Computed values

crystal; space group; case; method; cell volume per atom [Å^3/atom]; experiment
Zr3In2Al; P4/mmm, #123; -; OFR2; 20.6; -
CuCd2AlS4; I-4, #82; -; AM05; 21.3; -
Sr2CdC3N6; C2/m, #12; -; LDA; 14.9; -
Be2SSe; P-4m2, #115; +1% (100) biaxial strain; vdW-DF3-opt2; 15.9; -
Al4N2AsSb; Pmm2; -; HISS; 16.3; -
Sn2Cd2SSe3; R3m, #160; -; HSEsol; 23.5; -
Zr3Bi; P6_3/mmc, #194; -; PBEsol; 22.2; -
BaZnGa2Al; I-4m2, #119; -1% uniaxial deformation along [001]; PET-MAD-S 1.6 (machine-learned potential); 22.1; -
PtCl2Br2; P2/m, #10; -; rVV10; 24.7; -
ZrGeSb; P4/nmm; -; LDA; 20.2; -
Zr3S4Te2; P3m1, #156; -; HSE06+D3(BJ); 23.5; -
BaInGa3; I-4m2; +1% biaxial strain in the (001) plane; r2SCAN-L; 24.8; -
ScNi; Pm-3m; -; PBEsol; 15.2; volume = 15.94 Å³/atom (diffraction)
Bi3SbS4Br4; P1, #1; +2.4% (100) biaxial strain; HSE06+D3(BJ); 26.8; -
ScAsO3; R3m, #160; -; LDA; 13.9; -
Cd2Hg2SeS3; C2, #5; -; r2SCAN; 26.5; -